Simulation summary

PbBiCa6N2 in Fm-3m by GGA-PBEsol => volume per atom 22.8 Å^3/atom
InAl2Sb3 in P3m1 by GGA-PBEsol => volume per atom 31.8 Å^3/atom
AlSc2YN4 in C2, +0.75% (100) biaxial strain by GGA-PBEsol => volume per atom 11.5 Å^3/atom
PtSnS4 in P2/m, -1% (100) biaxial strain by PBE+D3(BJ) => volume per atom 20.0 Å^3/atom
Al4Cr3NaO12 in R-3 by PBE+U => volume per atom 9.4 Å^3/atom
HfGeSi2O8 in I-4m2, +1% (110) biaxial strain by GGA-PBEsol => volume per atom 10.2 Å^3/atom
ordered Hf0.25Zr0.75O2 in I-42m, +1% uniaxial deformation along [110] by GGA-PBEsol => volume per atom 11.1 Å^3/atom
AlInTi4C2 in P-6m2 by GGA-PBEsol => volume per atom 14.2 Å^3/atom
NbTaNa2O6 in C2 by MACE-MPA-0 (machine-learned potential) => volume per atom 14.1 Å^3/atom
InCuAg in P3m1 by PET-OMat-S (machine-learned potential) => volume per atom 17.5 Å^3/atom
NiDy4As in P4/mcc by GGA-PBE => volume per atom 24.8 Å^3/atom
tetragonal BTO in P4mm, +1% (001) biaxial strain by rigid-ion Morse (force field) (remark: doubtful) => volume per atom 12.9 Å^3/atom; vs lab value: unstrained BaTiO3 (P4mm): volume 12.85 Å³/atom (diffraction)
ZB gallium(III) arsenide, -1.5% (110) biaxial strain by GFN1-xTB (tight binding) => volume per atom 23.6 Å^3/atom; vs lab value: unstrained GaAs (F-43m): volume 22.59 Å³/atom (diffraction)
PbMgCa2Ge2 in P-4m2, -2.4% (110) biaxial strain by MACE-MPA-0 (machine-learned potential) => volume per atom 27.2 Å^3/atom
ordered Ta0.4Nb0.6P in R-3m by DFT-LDA => volume per atom 15.6 Å^3/atom
ZnB4Sn in Pmmm, pressurized to 16 GPa by GGA-PBEsol => volume per atom 9.5 Å^3/atom
ordered TiSi0.5Ge0.5 in P-6m2, -2.4% (0001) biaxial strain by r²SCAN => volume per atom 17.0 Å^3/atom
B3 lithium chloride by optB86b-vdW => volume per atom 20.4 Å^3/atom; vs lab value: LiCl (Fm-3m): volume 17.00 Å³/atom (diffraction)
Ga2MgS2Se2 in C2, +1.5% (001) biaxial strain by GGA-PBE => volume per atom 25.1 Å^3/atom
MoFe7 in P-6m2, pressurized to 4 GPa by PET-OMAD-S (machine-learned potential) => volume per atom 10.4 Å^3/atom
ordered Al0.5Ga0.5P in P3m1 by DFT-LDA => volume per atom 19.9 Å^3/atom
fluorite-type cobalt disilicide by GGA-PBE => volume per atom 12.9 Å^3/atom; vs lab value: volume 12.87 Å³/atom (diffraction)
ordered InP0.5As0.5 in Cm by PET-MAD-S 1.6 (machine-learned potential) => volume per atom 27.0 Å^3/atom
ordered Si0.5Ge0.25Sn0.25 in P3m1 by GGA-PBE => volume per atom 24.9 Å^3/atom
In3Mg in Pm-3m by LDA+U => volume per atom 23.0 Å^3/atom
Sn2CdZnO6 in R3 by GGA-PBE => volume per atom 12.7 Å^3/atom
Ge2Si in Pmn21 by GGA-PBE => volume per atom 22.7 Å^3/atom
NaK2Cl3 in I4/mmm, -1% (001) biaxial strain by GGA-PBE => volume per atom 28.8 Å^3/atom
Pt2S2SeTe in C2/m, -0.5% uniaxial deformation along [010] by r2SCAN+D3(BJ) => volume per atom 21.8 Å^3/atom
CsTe2O6 in R-3m, +2% (11-20) biaxial strain by GGA-PBEsol => volume per atom 16.3 Å^3/atom; vs lab value: unstrained CsTe2O6 (R-3m): volume 15.51 Å³/atom (110 K, diffraction)
Cr4CuCoO8 in F-43m by GGA-PBEsol (remark: not the ground state; doubtful) => volume per atom 9.9 Å^3/atom
Hf2ZrCN2 in C2, +1.2% biaxial strain in the (001) plane by SevenNet-0 (machine-learned potential) => volume per atom 12.4 Å^3/atom